Computed values

| formula | symmetry | case | theory | calculated E_g [eV] | measured |
|---|---|---|---|---|---|
| BaMgAu2In2 | P-3m1 | - | HSEsol | 0.0 | - |
| Fr2AgScBr2Cl4 | I4/mmm | - | PBE0 | 5.1 | - |
| ordered Mg0.25Zn0.75O | #156 | +1.5% [0001] uniaxial strain | PBE0 | 3.6 | Mg0.25Zn0.75O (alloy, wurtzite, P63mc): band gap 3.8 eV (film, 300 K, optical absorption) |
| CaAu3Si | #107 | - | r2SCAN+SOC | 0.0 | - |